First-principles data

Compound  Space group  System  Theory  Remark  Result  expt.
PbTiO<sub>2</sub>Te  P4/mmm  -  DFT (PBE)  -  Voigt–Reuss–Hill shear modulus 38.62 GPa; Young's modulus (Voigt–Reuss–Hill average) 101.0 GPa; second-order elastic constant C<sub>11</sub> 193.3 GPa; second-order elastic constant C<sub>12</sub> 140.9 GPa; second-order elastic constant C<sub>13</sub> 16.04 GPa; second-order elastic constant C<sub>33</sub> 125.6 GPa  -
B5P3As2  R3m  +3% uniaxial strain along [0001]  DFT (PBEsol)  without LO-TO splitting  highest phonon wavenumber at q = 0 (without LO–TO splitting) 755 cm-1  -
ordered Sn<sub>0.5</sub>Ge<sub>0.5</sub>S<sub>0.5</sub>Te<sub>0.5</sub>  R3m  strained +3.38% in shear between [1-100] and [0001]  optB88-vdW  -  reciprocal of the direction-averaged inverse hole effective mass 0.119 mₑ  -
TiSiN<sub>2</sub>O  Cc  under biaxial strain of -1.2% in the (001) plane  MACE-MPA-0+D3(BJ) (machine-learned potential)  doubtful: it relaxed to a cell whose proportions differ from the given one's by over 8%  wavenumber of the lowest-lying optical phonon at the Brillouin zone centre (negative if imaginary) 120.5 cm-1  -
ordered Rb<sub>0.5</sub>K<sub>0.5</sub>NiF<sub>3</sub>  P4/mmm  -  r2SCAN meta-GGA  -  net spin moment 0.00 μB per atom  -
Ga3AlAsSb3  R3m  -  PET-MAD-S 1.6+D3(BJ) (machine-learned potential)  -  second-order elastic constant C<sub>44</sub> 29.18 GPa; ν<sub>VRH</sub> 0.260; empirical-model Hv 4.921 GPa; polycrystalline longitudinal sound velocity 4.385 km s⁻¹; aggregate shear-wave velocity V<sub>S</sub> 2.499 km s⁻¹; Debye temperature (elastic) 276.0 K  -
ordered PtTeSe<sub>0.5</sub>S<sub>0.5</sub>  P3m1  -  r2SCAN+rVV10  -  N(E) within ~0.2 eV of E<sub>F</sub> 0.263 states/eV per atom  -
HfZrSe4  Pc  -  DFT (PBEsol)  -  average volume per atom 22.5 Å^3/atom  -
ordered Si<sub>0.25</sub>Ge<sub>0.75</sub>  P-4m2  -  GLLB-SC  -  calculated E<sub>g</sub> (direct) 0.873 eV  -
ordered Sn<sub>0.5</sub>Si<sub>0.5</sub>O<sub>2</sub>  Cmmm  -  DFT-LDA  -  average volume per atom 9.9 Å^3/atom  -
body-centered cubic Nb  -  under biaxial strain of +2% in the (001) plane  DFT (PBE)  -  calculated VBM–CBM gap 0.00 eV  unstrained Nb (Im-3m): band gap 0 eV (a metal, no gap)
TiV  Pmmn  -  PET-MAD-S 1.6 (machine-learned potential)  -  Voigt–Reuss–Hill shear modulus 43.04 GPa; Young's modulus (Voigt–Reuss–Hill average) 114.8 GPa; ν<sub>VRH</sub> 0.334; polycrystalline longitudinal sound velocity 5.639 km s⁻¹; aggregate shear-wave velocity V<sub>S</sub> 2.816 km s⁻¹; Debye temperature (elastic) 380.4 K  TiV (alloy, Im-3m): Debye temperature 262 K (calorimetric, low-temperature specific heat)
SrFeO<sub>2</sub>  P4/mmm  under biaxial strain of +0.8% in the (001) plane  PET-OMat-S (machine-learned potential)  -  average volume per atom 14.5 Å^3/atom  unstrained SrFeO2 (P4/mmm): volume 13.84 Å³/atom (diffraction)
cubic Ag<sub>2</sub>O  Pn-3m  -  WC  -  average volume per atom 17.4 Å^3/atom  volume 17.98 Å³/atom (diffraction)
RhIn<sub>3</sub>  P4<sub>2</sub>/mnm  -  DFT-LDA  -  calculated VBM–CBM gap 0.00 eV  -
Co<sub>2</sub>ZnO<sub>3</sub>  C2/m  spin polarization neglected  DFT (PBE)  -  average volume per atom 9.2 Å^3/atom  -